Simulation summary

At the r2SCAN meta-GGA level, K2 Li2 O4 Pt1 (C2/m, monoclinic) (remark: without LO-TO splitting) shows a highest optical phonon frequency at Γ of 714 cm^-1.
According to r2SCAN+rVV10, Hf2ZrN (Cmmm) has a theoretical band gap of 0.00 eV.
According to rVV10, Ti2SSeTe2 (R3m) has a cell volume per atom of 24.7 A^3/atom.
At the r2SCAN meta-GGA level, Li3 Sb1 Se2 Te2 (Cmm2, orthorhombic) shows a cell volume per atom of 35.0 A^3/atom.
According to GGA-PBEsol, Ca1 Se2 Y1 (R-3m, rhombohedral) has a density of electronic states g(E) within roughly 0.2 eV on either side of the Fermi level of 0.356 states/eV per atom, a ⟨v_F⟩ of 6.450 10⁵ m/s, a Voigt–Reuss–Hill shear modulus of 41.68 GPa, a VRH-averaged elastic modulus E of 103.8 GPa, an elastic tensor component C11 of 121.3 GPa and an elastic tensor component C12 of 33.42 GPa.
At the HISS level, PtNi2Ga (P4/mmm) (remark: doubtful: it relaxed to a cell whose proportions differ from the given one's by over 8%) shows a net magnetic moment μ of 0.38 Bohr magnetons per atom.
According to HSE06 hybrid DFT, Ag1 Pd4 (R-3m, rhombohedral) has a density of electronic states g(E) within roughly 0.2 eV on either side of the Fermi level of 0.980 states/eV per atom.
At the r2SCANh level, CaAl2Si2-type BaCd2As2 (P-3m1) (at 1 GPa) shows a theoretical band gap of 1.21 eV. Measurements on BaCd2As2 (P-3m1) at ambient pressure find a band gap of 0.73 eV (powder, photoluminescence).
At the r2SCAN meta-GGA level, Fe1 Ni2 Te4 (C2/m, monoclinic) shows an average Te-site bond length (first coordination sphere) of 2.610 angstrom.
At the AM05 level, bismuth oxysulfide (P-3m1, trigonal) (-1% biaxial strain in the (0001) plane) shows a theoretical direct gap E_g,dir of 2.072 eV.
According to vdW-DF3-opt2, Cs2 H2 Pd1 (I4/mmm, tetragonal) has a cell volume per atom of 25.8 A^3/atom.
At the GGA-PBEsol level, B2 iron monosilicide (+3% biaxial strain in the (001) plane, other dimensions held) (remark: without LO-TO splitting) shows a highest optical phonon frequency at Γ of 277 cm^-1. In experiments on unstrained FeSi (cubic B20, P213), the highest zone-centre phonon is 454 cm⁻¹ (single crystal, 4 K, far-infrared reflectivity).
According to GGA-PBEsol, chalcopyrite zinc silicon arsenide (I-42d, tetragonal) (at 6 GPa) has a cell volume per atom of 20.0 A^3/atom.
According to r2SCAN+rVV10, S2 Si1 Sn1 Te2 (P2_1, monoclinic) has a cell volume per atom of 31.7 A^3/atom.
According to OFR2, beta-cristobalite aluminum phosphate has a cell volume per atom of 17.6 A^3/atom. In the lab, AlPO4 (P3121) shows a volume of 12.86 Å³/atom (diffraction).
According to r2SCAN+D3(BJ), Ag1 P2 Se2 Tl3 (P-4m2, tetragonal) (remark: doubtful: it includes the strain energy of another functional's geometry) has an enthalpy of formation of -0.02 eV atom⁻¹.
According to GW (G0W0 from PBEsol), Ag1 Al1 S1 Te1 (I2_12_12_1, orthorhombic) has a theoretical band gap of 1.84 eV.
According to vdW-DF, Al1 Li1 Mg1 Zn3 (R3m, rhombohedral) (remark: doubtful) has a density of electronic states g(E) within roughly 0.4 eV on either side of the Fermi level of 0.244 states/eV per atom.
At the GGA-PBEsol level, Ag1 Ta2 (I4/mmm, tetragonal) shows a density of electronic states g(E) within roughly 0.2 eV on either side of the Fermi level of 0.617 states/eV per atom, a ⟨v_F⟩ of 5.489 10⁵ m/s, a direction-averaged ω_p of 5.986 eV, an ω_p (basal plane) of 6.398 eV, an intraband plasma energy for polarisation parallel to the c axis of 5.062 eV and an orientationally averaged ρλ figure of merit of 9.320 10⁻¹⁶ Ω m².
At the r2SCAN meta-GGA level, As1 Bi1 P1 Sb1 Ti4 (P2/m, monoclinic) (+3% biaxial strain in the (001) plane, other dimensions held) shows a density of electronic states g(E) within roughly 0.2 eV on either side of the Fermi level of 0.647 states/eV per atom, an E_strain of 23.92 meV/atom and a direction-averaged in-plane stress σ_ip (positive for tension) of 6.265 GPa.
At the DD-RSH-CAM level, Cs1 K1 Rb2 Te2 (P-3m1, trigonal) shows a theoretical direct gap E_g,dir of 2.988 eV.
According to r2SCAN meta-GGA, molybdenum dinitride (P6_3/mmc, hexagonal) (at 5 GPa) has a unit-cell edge length a of 2.898 angstrom, a c of 7.706 angstrom, a ρ of 7.345 g/cm3, a mean NN distance of 1.611 angstrom, a minimum distance from Mo to its nearest neighbors of 2.082 angstrom and a maximum distance from Mo to its first-shell neighbors of 2.082 angstrom.
According to r2SCAN meta-GGA, Ca4H5F3 (P-43m) has an effective mass of electrons of 1.35 m_e.
At the GGA-PBEsol level, CdHg3Se4 (R3m) (at 0.5 GPa) shows a cell volume per atom of 28.4 A^3/atom.